First-principles data

Compound & Space group & Case & Theory & Volume [Å³/atom] & expt. \\
\hline
MgNaAs & P$\bar{6}$m2 & - & PBEsol & 25.6 & MgNaAs (P4/nmm): volume = 23.26 Å³/atom (diffraction) \\
Mg$_5$SSe$_3$Te & R3m & - & r²SCAN & 26.9 & - \\
LaIBr$_2$ & Cmc2$_1$ & +1% strain applied along the [100] axis & r2SCAN+D3(BJ) & 34.8 & - \\
Mo$_3$TaW$_2$ & P4mm & - & LDA & 15.5 & - \\
ordered In$_{0.5}$Al$_{0.5}$N & I$\bar{4}$2d & -0.5% strain applied along the [001] axis & vdW-DF-cx & 12.9 & - \\
ordered Cd$_{0.5}$Hg$_{0.5}$S & I$\bar{4}$2d & - & r2SCAN-L & 26.2 & - \\
Sn$_2$Ge$_2$Te$_3$Se$_5$ & P1 & - & HISS & 31.9 & - \\
PtSeSO$_8$ & Cm & under biaxial strain of +1.6% in the (010) plane & rVV10 & 14.0 & - \\
YScO2 & R-3m & at 12 GPa & HISS & 15.3 & - \\
nickel monoaluminide & P6/mmm & - & HSE06 & 13.7 & NiAl (Pm-3m): volume = 11.96 Å³/atom (diffraction) \\
CdI2-type hafnium(IV) selenide & - & P = 6 GPa & r2SCAN+rVV10 & 22.3 & - \\
MoPt2 & Immm & +1.6% biaxial strain in the (100) plane & PET-OMat-S (machine-learned potential) & 15.7 & unstrained MoPt2 (Immm): volume = 14.77 Å³/atom (diffraction) \\
NiRhHf$_2$ & P4/mmm & - & MS-PBEl & 16.4 & - \\
W$_2$MoN$_6$ & C222 & P = 0.5 GPa & PBEsol & 20.6 & - \\
In$_5$N$_2$PSbAs & Cm & - & SG4 & 22.4 & - \\
ordered HgS$_{0.5}$Te$_{0.5}$ & Pmn2$_1$ & P = 1.5 GPa & r²SCAN & 29.5 & - \\
GaFeMn$_4$ & C2/m & - & PET-OMat-S (machine-learned potential) & 12.0 & - \\
HfO2 & P-3m1 & - & HSE06+D3(BJ) & 13.6 & HfO2 (P21/c): volume = 11.53 Å³/atom (diffraction) \\
Cd$_4$MgS$_2$Se$_3$ & R3m & -1.5% strain applied along the [0001] axis & PET-MAD-S 1.6+D3(BJ) (machine-learned potential) & 26.3 & - \\
hexagonal tantalum diboride & - & - & MS1 & 9.1 & volume = 8.81 Å³/atom (diffraction) \\
CdCu$_2$SiS$_2$Te$_2$ & C2 & - & BEEF-vdW & 24.4 & - \\
YCaSeS & R3m & - & BLYP & 24.5 & - \\
ordered Sn$_{1.5}$Si$_{1.5}$C & P3m1 & - & AM05 & 17.6 & - \\
Si$_4$C$_3$Ge & P$\bar{4}$3m & P = 8 GPa & PBEsol & 12.0 & - \\
CuBaAs & P$\bar{6}$m2 & - & r²SCAN & 25.0 & - \\
AgYSSe & R$\bar{3}$m & - & r2SCAN+D3(BJ)-ATM & 23.0 & - \\
AlGaSe$_3$ & Cc & - & PET-OMAD-S (machine-learned potential) & 24.5 & - \\
InSbTe2 & Cm & - & HSE06 & 33.7 & - \\
La$_2$Br$_4$ICl & Amm2 & - & r²SCAN & 33.8 & - \\
Ag & Fm-3m & - & WC & 16.9 & volume = 17.06 Å³/atom (diffraction) \\
CuPd$_2$Pt & Cmmm & - & PET-OMat-S (machine-learned potential) & 14.6 & - \\
HfTiCN & P4mm & - & PBEsol & 10.8 & - \\